First-principles data

Compound  Symmetry  System  lab value  Method  Remark  Result
hafnium molybdate (HfMo2O8)  C2/m, no. 12  -  -  optB86b-vdW  -  crystallographic density D_x 5.11 g/cm^3; E_compound − E_competing phases 16 meV per atom
PbCs3Sb3  Cm, no. 8  -  -  r2SCAN+rVV10  -  volume 44.7 Å³ per atom
ZrGeO4  I41/a  -  -  HSE06  -  calculated E_gap 5.81 eV
BaB2Se6  Cmce, no. 64  -  -  G0W0 from r2SCAN (with r2SCAN's spin-orbit coupling added)  -  calculated spin-orbit-corrected G0W0 minimum direct gap 3.26 eV; smallest vertical gap minus band gap by single-shot GW including spin-orbit effects 0.00 eV
VNbP  Pnma, no. 62  -  -  r2SCAN+rVV10  -  volume 13.9 Å³ per atom
Hg(SH)Cl  P63mc  -  -  HSE06  -  calculated minimum direct band gap 2.21 eV; calculated band-gap energy (incl. SOC) 2.14 eV
Mg3HgS4  P-43m  neutral Hg vacancy  -  r2SCAN  -  total magnetic moment difference (cell with one vacancy minus perfect cell) 2 μ_B
ZnAu3  Pm-3m, no. 221  -  -  r2SCAN  -  crystallographic density D_x 16.36 g/cm^3; E_compound − E_competing phases 26 meV per atom; E_coh 3.06 eV per atom; N(E_F) 0.30 per eV per atom
Hf5NiSb3  P63/mcm  -  -  r2SCAN  -  shear modulus G 68 GPa; elastic modulus 173 GPa
NaSbSe2  R-3m  -  NaSbSe2 (Fm-3m): band gap = 1.3 eV (298 K, approximate)  HSE06  -  calculated E_gap 1.16 eV
Ba5Ru2O11  C2/c, no. 15  -  -  r2SCAN  -  crystallographic density D_x 6.34 g/cm^3; E_compound − E_competing phases -27 meV per atom; E_coh 5.27 eV per atom
Bi3ScO6  Ia-3  -  -  r2SCAN  -  volume 15.8 Å³ per atom
CrV6Si  Pm-3, no. 200  -  -  a search for other structures (r2SCAN, from learned potentials' guesses)  -  energy above this phase of the most stable alternative polymorph from a structure search -7 meV per atom
(10-11) β-molybdenum diboride surface  -  -  -  r2SCAN+rVV10  -  surface energy 3.20 J m-2
MgNi2Ge2  Cmcm  -  -  r2SCAN  -  volume 15.3 Å³ per atom
corundum-type Nb2Mg4O9  -  -  -  a fit to the RPA's screening (on r2SCAN's bands)  -  inverse screening length μ 1.42 Å⁻¹
(21-30) alpha-zirconium surface  P6_3/mmc, no. 194  -  Zr (α (hcp), P63/mmc): mean surface energy = 1.9 J/m²  r2SCAN+rVV10  -  surface energy 2.02 J m-2
CaV2O6  C2/m  -  -  HSE06 with spin-orbit coupling  -  difference between the direct and fundamental band gaps (HSE06+SOC) 0.02 eV; E_g(HSE06) − E_g(HSE06+SOC) 0.00 eV
(001) BiLaSe surface  P4/nmm, no. 129  -  -  r2SCAN  -  surface energy 0.57 J m-2
AlLaLi  Imma, no. 74  -  -  r2SCAN  -  volume 23.5 Å³ per atom
BaBiBS4  C2/m  -  band gap = 2.34 eV (experimental value quoted from Geng et al.)  HSE06  -  calculated minimum direct band gap 2.82 eV; calculated band-gap energy (incl. SOC) 2.31 eV
Rh7Tb4Sb6  Im-3m, no. 229  -  -  r2SCAN+rVV10  -  bulk modulus K 138 GPa
ZrSe2  P-3m1  -  -  HSE06 with spin-orbit coupling  -  difference between the direct and fundamental band gaps (HSE06+SOC) 1.01 eV; E_g(HSE06) − E_g(HSE06+SOC) 0.16 eV
NdNiGa2  Cmmm  -  -  r2SCAN  -  bulk modulus K 98 GPa
AlYGeO5  Pbam, no. 55  element: O  -  r2SCAN, initial state alone  -  mean O 1s core-electron binding energy (CEBE) neglecting final-state effects 526.20 eV; largest initial-state O 1s core-level shift between any two sites 0.86 eV
MoSrBa2O6  C2/m, no. 12  -  -  r2SCAN  -  magnetic moment 0.00 μB per atom
RhSi29N40  Pm, no. 6  -  -  r2SCAN  the magnetic order is undecided  max. atomic moment 0.40 μ_B; net magnetization 0.02 T; FM stabilisation energy against the most favourable competing order -1 meV per magnetic atom
chalcopyrite copper aluminum telluride  -  -  -  HSE06+D3  -  E_f -0.41 eV per atom
BaCuTeF  P4/nmm  -  band gap = 2.3 eV (P4/nmm, 298 K, bulk), band gap = 2.3 eV (298 K, bulk sample)  HSE06  -  calculated minimum direct band gap 1.94 eV; calculated band-gap energy (incl. SOC) 1.72 eV
(101) Zr3As surface  P4_2/n, no. 86  -  -  r2SCAN+rVV10  -  surface energy 2.00 J m-2
HfSe2S  P21/m  -  -  r2SCAN  -  crystallographic density D_x 6.62 g/cm^3; E_compound − E_competing phases 3 meV per atom; E_coh 4.87 eV per atom
columbite-type MgV2O6  Pbcn  interstitial Fe  -  r2SCAN  -  binding energy (BE) of one additional Fe atom 0.08 eV; partial atomic volume of a single added Fe atom 10.3 Å^3; change in total magnetization of the cell upon insertion of one Fe atom 4 μ_B